Calculated properties

Within PBEsol, ordered Sn₀.₂₅Si₀.₇₅ [No. 187] (-0.5% uniaxial deformation along [0001]) is found to have a density of states within about 0.2 eV of the Fermi energy of 0.119 states/eV per atom, a strain energy of 0.268 meV atom⁻¹ and a σ (uniaxial, tension positive) of -0.772 GPa.
Within LDA, SrYZn [I4/mmm] is found to have a density of states within about 0.2 eV of the Fermi energy of 1.559 states/eV per atom.
Within r²SCAN, Nb₂CSb [No. 166] is found to have a density of states within about 0.2 eV of the Fermi energy of 0.668 states/eV per atom, an average Fermi velocity of 4.333 10⁵ m/s, an unscreened plasma energy averaged over polarisation directions of 4.879 eV, a Drude ħω_p (ab-plane component) of 5.234 eV, an ωp ∥ c of 4.076 eV and a product of resistivity and electron mean free path, averaged over directions of 10.29 10⁻¹⁶ Ω m².
Ti₃Te [No. 223] was studied in r²SCAN, where its density of states within about 0.2 eV of the Fermi energy equals 1.448 states/eV per atom, its Hill shear modulus equals 20.78 GPa, its E_VRH equals 59.06 GPa, its elastic tensor component C11 equals 208.7 GPa, its elastic tensor component C12 equals 82.92 GPa and its elastic tensor component C44 equals 7.66 GPa.
Within PBEsol, Sc₄TiO₄ [No. 87] (lattice fixed to that of Sc₄TiN₄) is found to have a density of states within about 0.2 eV of the Fermi energy of 0.621 states/eV per atom.
Within HISS, CoPdNi₂ [No. 160] (+1.2% biaxial strain parallel to (0001)) (remark: doubtful: the cell isn't fully relaxed) is found to have a density of states within about 0.2 eV of the Fermi energy of 0.305 states/eV per atom, a spin polarization near the Fermi level of -26.76 %, a largest single-site spin moment (m_max) of 1.960 μB, a strain energy of -11.62 meV atom⁻¹ and an average in-plane normal stress (+ tensile, − compressive) of -4.449 GPa.
Within PBEsol, TiPt₂Ge₃ [No. 6] (lattice fixed to that of HfPt₂Ge₃) (remark: doubtful: it relaxed to a cell whose proportions differ from the given one's by over 8%) is found to have a density of states within about 0.2 eV of the Fermi energy of 0.643 states/eV per atom, an unscreened plasma energy averaged over polarisation directions of 3.159 eV and a product of resistivity and electron mean free path, averaged over directions of 18.06 10⁻¹⁶ Ω m².
C15 CaAl2 [Fd-3m] was studied in HSE06, where its density of states within about 0.2 eV of the Fermi energy equals 0.415 states/eV per atom.
Sc₃Zn₂Ga [No. 164] (+0.8% biaxial strain parallel to (0001)) was studied in v2-sregTM, where its density of states within about 0.2 eV of the Fermi energy equals 0.748 states/eV per atom.
Within r2SCAN+SOC, NbMoAs2 [Imm2] is found to have a density of states within about 0.2 eV of the Fermi energy of 0.386 states/eV per atom and an average Fermi velocity of 4.548 10⁵ m/s.
A15 Cr₃Ir was studied in PBEsol, where its density of states within about 0.2 eV of the Fermi energy equals 1.452 states/eV per atom.
Within WC, TiNi₂ [No. 227] (+0.8% uniaxial deformation along [001]) is found to have a density of states within about 0.2 eV of the Fermi energy of 1.340 states/eV per atom.
Within HSE06, Heusler MnCo2Si [Fm-3m] (+1% biaxial strain in the (001) plane) is found to have a density of states within about 0.2 eV of the Fermi energy of 0.242 states/eV per atom, a spin polarization near the Fermi level of 43.99 %, a largest single-site spin moment (m_max) of 3.497 μB, a strain energy of 2.395 meV atom⁻¹ and an average in-plane normal stress (+ tensile, − compressive) of 3.297 GPa. Experimentally, unstrained MnCo2Si (Heusler, Fm-3m) has an ordered moment of 3.57 μB (for Mn).
Within r²SCAN, YLiAu₄ [No. 160] (lattice fixed to that of YPdAu₄) is found to have a density of states within about 0.2 eV of the Fermi energy of 0.416 states/eV per atom, an unscreened plasma energy averaged over polarisation directions of 2.933 eV, a Drude ħω_p (ab-plane component) of 3.202 eV, an ωp ∥ c of 2.304 eV, a product of resistivity and electron mean free path, averaged over directions of 25.83 10⁻¹⁶ Ω m² and a bulk resistivity × MFP, basal plane of 21.40 10⁻¹⁶ Ω m².
Within rMS-RPBEl, TiNbNi₂Zn₂ [No. 164] (under uniaxial strain of +2% in the [1-100] direction, other dimensions fixed) is found to have a density of states within about 0.2 eV of the Fermi energy of 0.446 states/eV per atom.
CoB [No. 62] (+3% (010) biaxial strain, out-of-plane dimension fixed) was studied in BLYP, where its density of states within about 0.2 eV of the Fermi energy equals 0.458 states/eV per atom, its strain energy equals 24.39 meV atom⁻¹ and its average in-plane normal stress (+ tensile, − compressive) equals 15.10 GPa.
Within HSE06, Mo₂N [No. 166] (at 2 GPa) is found to have a density of states within about 0.2 eV of the Fermi energy of 0.385 states/eV per atom and an average Fermi velocity of 5.015 10⁵ m/s.
Within optB88-vdW+U, Gd2Co2Si5Ge [Amm2] is found to have a density of states within about 0.2 eV of the Fermi energy of 0.300 states/eV per atom, a spin polarization near the Fermi level of 3.21 % and a largest single-site spin moment (m_max) of 6.880 μB.
Within PBEsol, NbPd [No. 51] is found to have a density of states within about 0.2 eV of the Fermi energy of 0.956 states/eV per atom, an average Fermi velocity of 3.795 10⁵ m/s, a Hill shear modulus of 69.86 GPa, an E_VRH of 188.9 GPa, an unscreened plasma energy averaged over polarisation directions of 5.594 eV and a product of resistivity and electron mean free path, averaged over directions of 8.146 10⁻¹⁶ Ω m².
V₂Al₃ [No. 12] (under uniaxial strain of +2% in the [001] direction, other dimensions fixed) was studied in MN15-L, where its density of states within about 0.2 eV of the Fermi energy equals 0.332 states/eV per atom.
Within LDA, ordered Ge₀.₄Sn₀.₆ [No. 74] is found to have a density of states within about 0.2 eV of the Fermi energy of 0.104 states/eV per atom.
Au₂Al [No. 36] was studied in r2SCAN+SOC, where its density of states within about 0.2 eV of the Fermi energy equals 0.270 states/eV per atom.
PtCoO2 [R-3m] (at 10 GPa) was studied in LDA, where its density of states within about 0.2 eV of the Fermi energy equals 0.153 states/eV per atom and its average Fermi velocity equals 6.718 10⁵ m/s.
Within PBEsol, VAg₃ [No. 221] is found to have a density of states within about 0.2 eV of the Fermi energy of 0.703 states/eV per atom, an average Fermi velocity of 3.575 10⁵ m/s, a spin polarization near the Fermi level of 30.54 % and a largest single-site spin moment (m_max) of 2.753 μB.
Within LDA, ordered W₀.₅Mo₀.₅O₂ [No. 65] (-0.75% uniaxial deformation along [001]) is found to have a density of states within about 0.2 eV of the Fermi energy of 0.283 states/eV per atom.
Mn₅Si [No. 65] (at 6 GPa) was studied in OFR2, where its density of states within about 0.2 eV of the Fermi energy equals 1.088 states/eV per atom, its spin polarization near the Fermi level equals 36.63 % and its largest single-site spin moment (m_max) equals 2.186 μB.
Within PBEsol, MnPd₂In [No. 225] (-1.5% biaxial strain parallel to (001)) is found to have a density of states within about 0.2 eV of the Fermi energy of 0.488 states/eV per atom, an average Fermi velocity of 6.765 10⁵ m/s, a spin polarization near the Fermi level of -23.66 %, a largest single-site spin moment (m_max) of 3.959 μB, a strain energy of 0.576 meV atom⁻¹ and an average in-plane normal stress (+ tensile, − compressive) of -0.139 GPa. In the lab, unstrained MnPd2In (Fm-3m) shows an ordered moment of 4.3 μB (powder, for Mn, neutron diffraction).
HfZnCuAl [No. 216] was studied in PBEsol (remark: doubtful), where its density of states within about 0.2 eV of the Fermi energy equals 0.294 states/eV per atom and its average Fermi velocity equals 5.175 10⁵ m/s.
Within MS-PBEl, Mg₂Zn₂S₃Te [No. 65] (lattice fixed to that of Mg₂Cd₂S₃Te) is found to have a density of states within about 0.2 eV of the Fermi energy of 0.122 states/eV per atom.
FeAu5 [Cmmm] was studied in LDA, where its density of states within about 0.2 eV of the Fermi energy equals 1.049 states/eV per atom, its spin polarization near the Fermi level equals -70.94 % and its largest single-site spin moment (m_max) equals 3.005 μB.
Within r²SCAN, Ba₂IrO₃ [No. 71] is found to have a density of states within about 0.2 eV of the Fermi energy of 0.269 states/eV per atom.
Within HSE06, V [Im-3m] (+1.5% uniaxial strain along [111]) (remark: doubtful: the average over energy may be far from the value at the Fermi level itself, and can even change the other way) is found to have a density of states within about 0.2 eV of the Fermi energy of 1.327 states/eV per atom.